## Bi$_{5}$SbSeTe$_{8}$, two-dimensional structure, isotropic in-plane strain of +1%
HSE06@PBE results
E$_{vac}$ − E$_{CBM}$: 4.51 eV

## RuCoNiSi$_{6}$ [P3m1]
PET-OMat-S (machine-learned potential) results
K$_{0}$: 151 GPa

## Ta$_{3}$Nb [Fm$\bar{3}$m]
r2SCAN results
N(E) within ~0.2 eV of E$_{F}$: 1.321 states/eV per atom
mean Fermi speed: 5.762 10⁵ m/s

## InBeAs [P6$_{3}$/mmc]
PBEsol results
remark: doubtful
K$_{0}$: 58 GPa

## InSbNi$_{2}$O$_{6}$ [R3], biaxial ε$_{∥}$ = -1%, (0001) plane
PET-OMat-S+D3(BJ) (machine-learned potential) results
elastic strain energy: 2.067 meV atom⁻¹
average in-plane stress (tensile positive): -3.080 GPa

## Mo2SSe3, sheet
PBE results
average electron effective mass: 0.60 m_0

## HfZrAl3C4 [P-6m2]
PET-OMat-S (machine-learned potential) results
remark: without LO-TO splitting
highest optical phonon frequency at Γ: 784 cm-1

## Ta$_{2}$CrMoP$_{4}$ [Pm]
PET-OMat-S (machine-learned potential) results
remark: without LO-TO splitting
highest optical phonon frequency at Γ: 423 cm-1

## Bi$_{3}$SbSe$_{3}$Te$_{3}$ [Cm], biaxial ε$_{∥}$ = +1%, (001) plane
PBEsol results
elastic strain energy: 0.922 meV atom⁻¹
average in-plane stress (tensile positive): 0.528 GPa

## NiSnO$_{2}$Cl$_{2}$, two-dimensional structure, +1.5% uniaxial strain along the shortest lattice vector
SevenNet-0 (machine-learned potential) results
elastic strain energy: 1.304 meV atom⁻¹
2D uniaxial stress σ (positive in tension): 1.232 N/m

## GaInP$_{2}$ [P3m1]
HSE06@PBE results
calculated band gap: 1.39 eV
expt.: GaInP2 (alloy, F-43m): band gap = 1.9 eV (295 K)

## SiGe [Pmm2], biaxial ε$_{∥}$ = +0.8%, (001) plane
PET-OMat-S (machine-learned potential) results
atomic volume: 22.2 Å3/atom

## AgNi$_{3}$In$_{2}$ [P$\bar{6}$m2]
PBE results
N(E) within ~0.2 eV of E$_{F}$: 0.624 states/eV per atom

## SrRuO$_{3}$ [I4/mcm], biaxial ε$_{∥}$ = +1.5%, (110) plane
r2SCAN results
strain component in the direction normal to (110): -0.895 %

## cubic SrHfO$_{3}$, +0.8% axial strain in the [110] direction
PBE results
remark: without LO-TO splitting
highest optical phonon frequency at Γ: 568 cm-1

## Hg$_{6}$ZnSeTe$_{6}$ [R3m], biaxial ε$_{∥}$ = +1%, (0001) plane
PBE results
elastic strain energy: 1.350 meV atom⁻¹
average in-plane stress (tensile positive): 0.656 GPa